First-principles data

- tetranickel nitride (Ni4N) (P-43m, cubic): SevenNet-0 (machine-learned potential) formation energy per atom 0.3 eV per atom
- InSc2PAs2 (P-6m2, hexagonal): DFT (PBEsol) mean atomic volume 26 Å³ per atom
- cubic CsPbCl3 (Pm-3m): DFT (PBE) density ρ 3.928 g/cm³, average nearest-neighbor distance 3.106 Å, lattice parameter a 5.736 Å, ⟨dNN⟩ (Cl site, 2-fold coordination) 2.868 Å; vs experiment: density = 4.168 g/cm³ (cubic perovskite, 323 K, X-ray), a = 5.605 Å (diffraction)
- Ta3NbO10 (Pmm2), +1% biaxial strain in the (100) plane: PET-OMAD-S (machine-learned potential) E(ε) − E(0) 3.762 meV atom⁻¹, mean in-plane normal stress in the tension-positive convention 4.701 GPa
- Lu2CdS4 (Fd-3m): DFT (PBE) mean atomic volume 25 Å³ per atom; vs experiment: volume = 23.41 Å³/atom (diffraction)
- GaLi4BSb2 (R-3m, rhombohedral), at 6 GPa: DFT (PBE) mean atomic volume 15 Å³ per atom
- magnesium gallium aluminum oxide (Mg2GaAl3O8) (Cm, monoclinic): PBE+D3(BJ) average electron effective mass 0.33 m_0
- β-Si3N4 (P63/m), started as P63/m: DFT (PBE) (remark: without LO-TO splitting) highest phonon wavenumber at q = 0 (without LO–TO splitting) 1027 cm^-1; vs experiment: highest zone-centre phonon = 1047 cm⁻¹ (Raman)
- Rb4KNaAu2O2 (P4/mmm), -4.5% biaxial strain in the (001) plane, other dimensions held: PBEsol+D3 E(ε) − E(0) 24.18 meV atom⁻¹, mean in-plane normal stress in the tension-positive convention -3.392 GPa
- sodium lanthanum titanate (NaLaTi2O6) (Imm2, orthorhombic): DFT (PBE) average electron effective mass 0.82 m_0
- iron monoaluminide (FeAl) (Pm-3m, cubic): DFT (PBE) total magnetic moment per atom 0.4 μ_B/atom
- Pb4SnSTe4 (R3m, rhombohedral): revTPSS (remark: doubtful: it includes the strain energy of another functional's geometry) formation energy per atom -0.4 eV per atom
- copper gallium aluminum oxide (Cu2GaAlO4) (P2/m, monoclinic): MACE-MPA-0 (machine-learned potential) G_VRH 62.96 GPa, polycrystalline Young's modulus (Hill) 165.4 GPa, νH 0.313, polycrystalline P-wave velocity 6.500 km/s, polycrystalline shear wave velocity 3.389 km/s, elastic Debye temperature θD 509.2 K
- rocksalt sodium chloride (Fm-3m, cubic), keeping the AgCl lattice: PBE+SOC (remark: without LO-TO splitting) highest phonon wavenumber at q = 0 (without LO–TO splitting) 180 cm^-1; vs experiment: NaCl (Fm-3m): highest zone-centre phonon = 164 cm⁻¹ (film, far-infrared transmission)
- wurtzite mercury sulfide: PBE0 computed minimum vertical band gap 1.079 eV; vs experiment: HgS (P3221): band gap = 2.0 eV
- In3PAs2 (P3m1): DFT (PBEsol) density ρ 5.326 g/cm³, average nearest-neighbor distance 2.591 Å, lattice parameter a 4.257 Å, lattice parameter c 20.87 Å, ⟨dNN⟩ (In site, 4-fold coordination) 2.608 Å
- ordered Sn0.25Si0.75 (P3m1, trigonal), keeping the GeSi3 lattice: DFT-LDA DOS at the Fermi level 0.126 states/eV per atom
- Ni5Co3Si3Ge (Pm, monoclinic), [001], [100] shear strain component = +2.25%: DFT (PBEsol) average nearest-neighbor distance 2.304 Å, d_min(Ge–first shell) 2.326 Å, longest Ge–X distance (X = first-shell neighbor) 2.648 Å
- hafnium tungsten vanadium nitride (HfW2VN2) (P4mm, tetragonal): DFT-LDA formation energy per atom -1.0 eV per atom
- intermetallic PtCu2Al (P2/m, monoclinic): DFT (PBE) ⟨dNN⟩ (Pt site, 12-fold coordination) 2.684 Å
- CdZnS2 (P3m1), +4.5% biaxial strain in the (0001) plane: PET-MAD-S 1.6 (machine-learned potential) E(ε) − E(0) 29.47 meV atom⁻¹, mean in-plane normal stress in the tension-positive convention 4.502 GPa
- ordered Ga0.4Al0.6As (I-4m2, tetragonal), (001)-plane biaxial strain: +0.8%: DFT (PBE) out-of-plane strain normal to (001) -0.734 %
- indium gold gallium antimonide (In3Au3GaSb) (R3m, rhombohedral): DFT (PBE) density ρ 9.793 g/cm³, average nearest-neighbor distance 2.840 Å, lattice parameter a 4.303 Å, lattice parameter c 35.75 Å, mean distance between the In site and its first-shell neighbors 3.472 Å
- intermetallic LaNiLi (P-62m, hexagonal), -3.6% axial strain in the [0001] direction: DFT (PBE) lattice parameter a 7.395 Å, lattice parameter c 3.918 Å, density ρ 5.491 g/cm³, average nearest-neighbor distance 2.790 Å, d_min(La–first shell) 2.971 Å, longest La–X distance (X = first-shell neighbor) 3.319 Å